Calculated properties

We ran r2SCANh on defect chalcopyrite HgGa₂S₄ (at the r2SCAN geometry) and found that its calculated band gap is 2.64 eV. In the lab, it shows a band gap of 2.84 eV (defect chalcopyrite, 298 K). We ran vdW-DF3-opt2 on sphene (CaTiSiO₅) [C2/c, monoclinic] and found that its calculated least direct gap is 3.13 eV. We ran SCAN on cubic diamond (C) and found that its calculated band gap is 4.56 eV. In the lab, it shows a band gap of 5.6 eV (diamond, 0 K). When hexagonal TiB₂ is calculated with revTPSS, the isotropic shear modulus is 275 GPa, the isotropic Young's modulus is 614 GPa, the isotropic Poisson's ratio is 0.116, the elastic constant C11 is 681 GPa, the elastic constant C12 is 66.8 GPa and the elastic constant C13 is 113 GPa. Experiment gives TiB2 (P6/mmm) a shear modulus of 262.6 GPa (single crystal, 300 K, rectangular parallelepiped resonance), a Young's modulus of 570 GPa (ceramic, 298 K), a Poisson's ratio of 0.11 (ceramic, hot pressed), a C11 of 660 GPa (single crystal, dynamic resonance), a C12 of 48 GPa (single crystal, dynamic resonance) and a C13 of 93 GPa (single crystal, dynamic resonance). We ran LDA on zinc blende CuI and found that its bulk modulus is 56 GPa. Measurements on CuI (F-43m) find a bulk modulus of 35.5 GPa. When BaSnS2 [P21/c] is calculated with PBEsol, the lattice constant a is 6.043 Å, the lattice constant b is 12.056 Å, the lattice constant c is 6.206 Å and the cell angle β is 96.80 degrees. Measurements on it find a = 6.092, b = 12.162, c = 6.246 Å (monoclinic, P21/c setting, powder XRD, on the paper's own axes). We ran BEEF-vdW on AlB2-type LuB₂ and found that its lattice constant a is 3.236 Å and its lattice constant c is 3.710 Å. Measurements on it find a = 3.246, c = 3.704 Å (hexagonal). We ran LDA on C15 ZrV2 [Fd-3m] and found that its volume is 15.4 Å³/atom. In experiments on it, the volume is 17.09 Å³/atom (diffraction). When Sr(N3)2 [Fddd] is calculated with PBEsol, the energy of formation is -0.27 eV/atom. In experiments on Sr(N3)2 (Fddd), the formation enthalpy is 1.7 kcal/mol. We ran LDA on hexagonal Mn₃Sn [P6₃/mmc, hexagonal] and found that its energy of formation is 0.23 eV/atom. When wurtzite ZnO [P63mc] is calculated with LDA (remark: of the electrons alone, at long wavelengths), the refractive index is 2.25 and the birefringence is 0.0122. Experimentally, ZnO (P63mc) has a refractive index of 2.013 (zincite, at 589 nm) and a size of the birefringence of 0.016 (zincite, at 589 nm, uniaxial positive). When MnTiO₃-I is calculated with BLYP, the calculated least direct gap is 1.44 eV. We ran MS2 on CsSc(SeO3)2 [Pnma] and found that its lattice constant a is 17.733 Å, its lattice constant b is 5.626 Å and its lattice constant c is 7.072 Å. When it is measured, a = 17.48, b = 5.604, c = 6.992 Å (298 K, diffraction, on the paper's own axes). When tetragonal AgGaS₂ (at the r2SCAN geometry) is calculated with r2SCAN with independent particles and r2SCAN's gap, the electronic permittivity is 6.49. Measurements on AgGaS2 (I-42d) find an electronic permittivity of 5.7 (optical reflectivity). When hexagonal Ti₂Ga [P6₃/mmc, hexagonal] is calculated with r2SCAN0, the volume is 16.2 Å³/atom. Experimentally, Ti2Ga (P63/mmc) has a volume of 16.15 Å³/atom (diffraction). We ran B3LYP on spinel Sn₃N₄ [Fd3̄m, cubic] and found that its calculated band gap is 1.69 eV. When it is measured, the band gap is 1.6 eV (powder, soft X-ray absorption and emission spectroscopy). We ran r2SCAN+D4 on Nb₄AlC₃ MAX phase and found that its energy of formation is -0.67 eV/atom. When rhombohedral Na₂SrGeS₄ [R3c, rhombohedral] (at the r2SCAN geometry) is calculated with G0W0@r2SCAN, plus r2SCAN's shift by spin-orbit coupling, the calculated least direct gap is 4.68 eV. As measured, it has a band gap of 3.8 eV (powder, optical absorption edge). When defect stannite HgIn₂Te₄ is calculated with HSEsol, the volume is 34.2 Å³/atom. Experimentally, HgIn2Te4 (I-4) has a volume of 33.81 Å³/atom (diffraction). When cubic CeO₂ is calculated with HSE06, the calculated band gap is 3.63 eV. Experiment gives it a band gap of 3.19 eV. When D022 VPt₃ is calculated with MS2, the spin moment of V is 1.11 μB and the spin moment of Pt is 0.08 μB. In the lab, VPt3 (phase not stated) shows an ordered moment of 1 μB (for V, 1.7 K, atomically ordered). We ran LC-ωPBE on Bi2O2Se [I4/mmm] (on the r2SCAN structure) and found that its calculated band gap is 5.29 eV. When rhombohedral Na₃Li(SO₄)₂·6H₂O [R3c, rhombohedral] is calculated with r2SCAN, the calculated band gap is 5.92 eV. When cubic Sr [Fm3̄m, cubic] is calculated with r2SCAN0, the lattice constant a is 6.154 Å. Measurements on it find a = 6.05 Å (fcc). We ran HSE06 on NaI [Fm-3m] and found that its calculated least direct gap is 4.62 eV. Measurements on NaI (Fm-3m) find a band gap of 6.0 eV. We ran vdW-DF2 on hexagonal NbAu₂ [P6/mmm, hexagonal] and found that its volume is 19.3 Å³/atom. Experiment gives NbAu2 (P6/mmm) a volume of 16.89 Å³/atom (diffraction). When full-Heusler Ru₂VGe is calculated with r2SCAN+rVV10, the cohesive energy is 6.03 eV per atom. We ran PBE0 on CdCl2-type CoCl₂ and found that its energy of formation is -1.28 eV/atom. In experiments on CoCl2 (R-3m), the formation enthalpy is -313 kJ/mol (CdCl2 type). When wurtzite CdS is calculated with B3LYP, the lattice constant a is 4.227 Å and the lattice constant c is 6.885 Å. When it is measured, a = 4.137, c = 6.717 Å (wurtzite). We ran HSEsol on BiCu3S3 [P212121] and found that its highest phonon at Γ with LO-TO splitting is 358 cm⁻¹. We ran PBE on orthorhombic RuGa₂ [Fddd, orthorhombic] and found that its lattice constant a is 4.785 Å, its lattice constant b is 8.274 Å and its lattice constant c is 8.765 Å. In experiments on it, a = 8.19, c = 8.712 Å (orthorhombic TiSi2 type, ceramic, powder XRD, on the paper's own axes). We ran OFR2 on antifluorite Mg₂Ge [Fm3̄m, cubic] and found that its volume is 21.0 Å³/atom.